kesterite-type Cu2GeTe4Zn by vdW-DF => enthalpy of formation -0.15 eV/atom
Co13Ir3 (P4/mmm) by r2SCAN meta-GGA => enthalpy of formation 0.00 eV/atom
Bi2FeO6Ru (R-3m) by r2SCAN meta-GGA => enthalpy of formation -1.20 eV/atom
MgPb4S2Se3 (R-3m) by DFT (PBEsol) => enthalpy of formation -0.67 eV/atom
Cu6InNi (P-6m2) by r2SCAN meta-GGA => enthalpy of formation 0.05 eV/atom
AlBr5Cd (Immm) by SCAN (remark: doubtful: it includes the strain energy of another functional's geometry) => enthalpy of formation -1.04 eV/atom
BiKO6Ti2 (R3) by r2SCAN meta-GGA => enthalpy of formation -2.68 eV/atom
Ge3Sn2SiN8 (Pm) by PET-MAD-S 1.6 (machine-learned potential) => enthalpy of formation -0.16 eV/atom
In2SSe2 (R3m) by SevenNet-l3i5 (machine-learned potential) (remark: doubtful: it includes the strain energy of another functional's geometry) => enthalpy of formation -0.48 eV/atom
AsGa2In4P5 (P3m1) by r2SCAN meta-GGA => enthalpy of formation -0.37 eV/atom
Co2Si2Ti (I4/mmm) by DFT (PBEsol) => enthalpy of formation -0.70 eV/atom
Ni8RhTi2 (C2/m) by MACE-MPA-0 (machine-learned potential) => enthalpy of formation -0.32 eV/atom
MnFe4Pt3Co4 (Pmmm) by DFT (PBEsol) (remark: doubtful: it relaxed to a cell whose proportions differ from the given one's by over 8%) => enthalpy of formation -0.07 eV/atom
GaKS4Sn (I-4) by vdW-DF-cx (remark: doubtful: it includes the strain energy of another functional's geometry) => enthalpy of formation -0.82 eV/atom
Ag2HgS2SiTe2 (C2) by PET-MAD-S 1.6 (machine-learned potential) => enthalpy of formation -0.28 eV/atom
In4S3Se5 (Cm), Cm order with 52% unlike pairs by r2SCAN meta-GGA (remark: doubtful: it includes the strain energy of another functional's geometry) => enthalpy of formation -0.53 eV/atom
NaSrPbNbO6 (F-43m) by TPSS => enthalpy of formation -2.04 eV/atom
CoInPt6 (P4/mmm) by DFT-LDA (remark: not the ground state) => enthalpy of formation -0.18 eV/atom
Cu3NbSe4 (I-42m) by DFT (PBEsol) => enthalpy of formation -0.31 eV/atom
CuRbSi2 (P42/mmc) by DFT (PBEsol) (remark: doubtful: it relaxed to a cell whose proportions differ from the given one's by over 8%) => enthalpy of formation 0.67 eV/atom
Au4NiPt5 (P4/mmm) by PET-OMat-S (machine-learned potential) => enthalpy of formation 0.03 eV/atom
Hf4Pt4TlInSb2 (I-4) by HSE06 hybrid DFT => enthalpy of formation -1.06 eV/atom
GaPd2 (I4/mcm) by PBEsol+SOC (remark: doubtful: it includes the strain energy of another functional's geometry) => enthalpy of formation -0.50 eV/atom; vs lab value: GaPd2 (Pnma): formation enthalpy = -193.2 kJ/mol (powder, direct synthesis calorimetry)
AgAsNP (C2), C2 order with 36% unlike pairs by DFT-LDA (remark: doubtful: it includes the strain energy of another functional's geometry) => enthalpy of formation 0.05 eV/atom